| crystal | space group | case | theory | remark | magnetic moment [μB per atom] | lab value |
|---|---|---|---|---|---|---|
| modderite (cobalt monoarsenide) | - | (001)-plane biaxial strain: -3% | PBE | - | 0.15 | - |
| orthorhombic SrV2O4 (strontium vanadium oxide) | Cmc21 | - | PBE+U | - | 0.57 | - |
| cubic intermetallic AlCo | Pm-3m | constrained to the TiCo lattice | PBEsol | - | 0.00 | - |
| cubic lanthanum iron oxide | Pm-3m | at p = 7.5 GPa | PW91 | doubtful | 0.53 | LaFeO3 (orthorhombic perovskite, Pnma) at ambient pressure: saturation moment per atom 0.0088 μB (single crystal, in a saturating field, weak ferromagnetic moment of canted antiferromagnet, bulk) |
| monoclinic MnZnTe3O8 | C2 | - | PBE+U | - | 0.00 | - |
| orthorhombic VNbO4 (vanadium niobium oxide) | Cmmm | -3% uniaxial deformation along [100] | PBEsol | - | 0.31 | - |
| trigonal ZrCrN2 (zirconium chromium nitride) | P-3m1 | - | MS2 | not the ground state | 0.60 | - |
| HfVTi2O8 | Cmm2 | +1% biaxial strain in the (100) plane, other dimensions held | PBEsol | - | 0.08 | - |
| cubic Hf3Cr3B (hafnium chromium boride) | Fd-3m | - | PBE | - | 0.11 | - |
| BaCo2Cr2O8 | R-3 | - | r²SCAN | - | 0.31 | - |
| FePtNi2 | R-3m | - | LDA | - | 1.04 | - |
| CaMnN2 | P63/mmc | spins alternating (0001) planes | rSCAN | - | 0.00 | - |
| hexagonal BaFeO3 (barium iron oxide) | P63/mmc | [1-100]–[11-20] shear strain: +6.75% | r²SCAN | - | 0.40 | unstrained BaFeO3 (cubic perovskite, Pm-3m): saturation moment per atom 0.7 μB (powder, in a saturating field, magnetisation) |
| trigonal HfCrN2 (hafnium chromium nitride) | P-3m1 | - | AM05 | - | 0.59 | - |
| Mn2Sb | P4/nmm | spins alternating (100) planes | PBEsol | - | 0.00 | Mn2Sb (Cu2Sb (C38) type, P4/nmm): saturation moment per atom 0.624 μB (extrapolated to 0 K, magnetization) |
| NiFe | R-3m | -1% uniaxial strain along [11-20] | PBEsol | - | 1.53 | unstrained Fe0.5Ni0.5 (alloy, Fm-3m): saturation moment per atom 1.56 μB (single crystal, 300 K, disordered, volume magnetization) |